Computed values

FrRb2TaO4 (I-42m), +1% biaxial strain in the (001) plane / PET-MAD-S 1.6 (machine-learned potential) / volume per atom 24.1 Å³ per atom
YCuC2 (yttrium copper carbide) (Amm2, No. 38) / GGA-PBEsol / volume per atom 12.2 Å³ per atom
AlTlZnSeS2Te (P1, No. 1) / PET-OMat-S (machine-learned potential) / volume per atom 26.9 Å³ per atom
TaCs3O2S2 (Imm2, No. 44), at 1.5 GPa / GGA-PBEsol / volume per atom 30.2 Å³ per atom
Sn7SSe5Te (R3m, No. 160) / PET-OMat-S (machine-learned potential) / volume per atom 28.2 Å³ per atom
SrBaAsI (R3m, No. 160), +0.8% biaxial strain in the (11-20) plane / HSE / volume per atom 39.6 Å³ per atom
MgSeO4 (I-4, No. 82), +1.5% biaxial strain in the (001) plane / r²SCAN / volume per atom 18.7 Å³ per atom
CdAu2Sn intermetallic (Fm-3m, No. 225) / HSE / volume per atom 20.5 Å³ per atom
AlIn3As2Sb2 (Pmm2, No. 25), +3% uniaxial strain along [010] / r²SCAN / volume per atom 30.6 Å³ per atom
Y2Pt3Zn intermetallic (R-3m, No. 166) / r²SCAN / volume per atom 18.4 Å³ per atom
Pb3SnSe4 (C2/m) / LDA / volume per atom 27.1 Å³ per atom
MgNi4Sb (magnesium nickel antimonide) (F-43m, No. 216) / GGA-PBEsol / volume per atom 13.1 Å³ per atom
beta-Ga2O3 (C2/m), +3% biaxial strain in the (010) plane / GFN1-xTB (tight binding) / volume per atom 11.7 Å³ per atom [expt.: unstrained Ga2O3 (C2/m): volume 10.44 Å³/atom (273 K, diffraction)]
stannite-type SnZnAg2S4, +0.5% biaxial strain in the (001) plane / HSE / volume per atom 23.3 Å³ per atom
Ba2MgS2Br2 (I4/mmm) / r²SCAN0 / volume per atom 29.1 Å³ per atom
Mg2SSe (R-3m, No. 166) / PET-OMAD-S (machine-learned potential) / volume per atom 18.8 Å³ per atom